DFT results

1. rhombohedral GeSb2Se4 (No. 166), under 1 GPa pressure: HISS+SOC calculated smallest direct gap 0.299 eV
2. MgBeGeSiAs4 (I-4), on the lattice of MnBeGeSiAs4: HSE06 calculated smallest direct gap 1.813 eV
3. orthorhombic CdS2Se2Zn3 (No. 38), in the MgZn3S2Se2 lattice: evGW0@PBEsol calculated smallest direct gap 2.365 eV
4. orthorhombic CdPb3SSe3 (No. 44), (001) in-plane biaxial strain of +1%: rVV10 calculated smallest direct gap 1.063 eV
5. trigonal CsF6LiZr (No. 149): DSH calculated smallest direct gap 13.20 eV
6. cubic CdF6Zr (No. 225): optB88-vdW calculated smallest direct gap 6.026 eV
7. scheelite-type ScVO4 (I41/a): SG4 calculated smallest direct gap 2.365 eV [experiment: ScVO4 (I41/amd): optical gap 3.49 eV (77 K, lowest band of the luminescence excitation spectrum)]
8. Zn3CdO2S2 (C2): GW (G0W0 from HSE06) calculated smallest direct gap 2.596 eV
9. orthorhombic GaInS3 (No. 36), (010) in-plane biaxial strain of -1.5%: r2SCAN+rVV10 calculated smallest direct gap 2.609 eV [experiment: unstrained GaInS3 (P61): band gap 2.73 eV (imaging spectroscopic ellipsometry)]
10. monoclinic AlInN4Sc2 (No. 12): B1WC calculated smallest direct gap 2.916 eV
11. monoclinic InN2Sc (No. 12): PBEsol calculated smallest direct gap 1.430 eV
12. cubic GeO5Sr3 (No. 215): HSE12 calculated smallest direct gap 4.312 eV
13. monoclinic As2BaGeO8 (No. 12), (001) in-plane biaxial strain of -3%: GW (G0W0 from r2SCAN) calculated smallest direct gap 6.140 eV
14. AlO (Immm), on the lattice of GaO: DD-r2SCANH calculated smallest direct gap 4.499 eV
15. orthorhombic AsIn4PSb2 (No. 25), (001) in-plane biaxial strain of +1%: HSE06 calculated smallest direct gap 0.353 eV
16. Cs2K3NaH4F2 (C2): LDA (VWN) calculated smallest direct gap 2.821 eV